First-principles data

Formula, Space group, Functional, Result, measured
tetragonal Fe2GeS4, #121, r²SCAN, volume 22.8 Å³/atom, -
trigonal RbLa2F7, #164, r2SCAN+rVV10, density 5.22 g/cm³; cohesive energy 5.72 eV/atom, -
orthorhombic Sc2Ni3GeSi4, #72, r²SCAN, density 5.29 g/cm³; cohesive energy 5.13 eV/atom; states at Fermi level 0.251 per eV per atom, -
monoclinic Nd2Si2O7, #12, r²SCAN, volume 14.2 Å³/atom, Nd2Si2O7 (P212121): volume 13.84 Å³/atom (diffraction)